Computed values

[r2SCAN] (110) tetragonal FeCo2Ni3 surface [P4mm], 3.5 Å film: density of states within about 0.2 eV of the Fermi level = 0.960 states/eV per atom, spin polarisation near the Fermi level = -69.32 %, largest spin moment on one atom = 3.173 μB
[LDA] trigonal HfSTe [P3m1], 2D sheet, 3 layers: density of states within about 0.2 eV of the Fermi level = 0.248 states/eV per atom
[HSE06@PBE] β-YPS [C2/m]: theoretical band gap = 6.7 eV
[PBEsol] (11-20) trigonal TiWC surface [P3m1], 6.0 Å film: mean distance to the nearest neighbour = 2.046 Å, distance between the film's outermost nuclei = 4.555 Å, shortest distance between two atoms = 1.988 Å
[PW91] GaB3As3Sb [Pmm2]: theoretical widest gap near the Fermi level = 0.324 eV, theoretical gap between filled and empty levels = 0.324 eV
[PBEsol] rhombohedral YSc2InN4 [R3m], V_Sc[0] (site 1 of 2), 32-atom cell: mean outward shift of the defect site's first shell of neighbours = 0.150 Å, largest shift of a host atom = 0.152 Å
[PBE] (11-20) trigonal In3P2As surface [P3m1], 6.4 Å film: ionization potential = 5.1 eV
[PET-OMat-S (machine-learned potential)] (11-20) hexagonal AlCu surface [P-6m2], 4.1 Å film: surface energy = 1.3 J/m2
[r2SCAN] rhombohedral Li2TaNbO6 [R-3]: formation energy = -2.8 eV/atom
[PBE+D3(BJ)] Ga2SeS [P-6m2], Si substituting for Ga (next to 1 Ga and 3 S), 1 in 16: lattice constant a = 3.701 Å, lattice constant c = 15.58 Å, mean distance from the doped site to its 4 nearest neighbours = 2.274 Å, change in volume per atom = -0.355 %
[LAK] rock-salt ZrN [Fm-3m]: density of states within about 0.4 eV of the Fermi level = 0.320 states/eV per atom
[MACE-MPA-0 (machine-learned potential)] monoclinic In2GaAlAs2N2 [Pm]: energy of mixing from In2GaAlN4 and In2GaAlAs4 in the Pm structure = 127.5 meV/atom
[PW91] GaAl2As3, thin film exposing the (010) face, about 12 Å thick ({110} on the underlying cubic axes), with Sb for the outermost As: ionization potential = 4.6 eV
[PBEsol] Mg2CdZnO4 [R-3m]: volume = 10 Å³/atom
[PBE] orthorhombic YScB4 [Pmmm]: density of states within about 0.4 eV of the Fermi level = 0.322 states/eV per atom
[r2SCAN+rVV10] orthorhombic WMoSe4 [Pmma], 2D sheet, 4 layers: theoretical band gap = 1.0 eV [measured: Mo0.5W0.5Se2 (monolayer, P63/mmc): optical gap 1.63 eV (monolayer, 12 K, photoluminescence)]
[PET-OMat-S (machine-learned potential)] hexagonal WMoTe4 [P-6m2], Sc_Mo, 1 in 4 (remark: doubtful: it includes the strain energy of another functional's geometry): substitution energy = -0.6 eV
[PBEsol] monoclinic K6CSe [C2/m] (remark: doubtful): lattice constant c = 14.55 Å
[r2SCAN] (110) orthorhombic TaReS2Te2 surface [Imm2], 15.3 Å film: work function = 4.7 eV
[AM05] thortveitite (scandium pyrosilicate) [C2/m], (110)-oriented surface, 5.0 Å film: electron affinity = 3.0 eV
[PBE] trigonal AlGaN2 [P3m1]: formation energy = -0.9 eV/atom
[LDA] rhombohedral MoSTe [R3m], 2D sheet, 1 layer: formation energy = -0.6 eV/atom
[r2SCAN+D3(BJ)] (100) orthorhombic CdHgS2 surface [Pca21], 7.2 Å film: electron affinity = 4.4 eV
[GFN1-xTB (tight binding)] Si2CGe [P3m1]: density of states within about 0.4 eV of the Fermi level = 0.078 states/eV per atom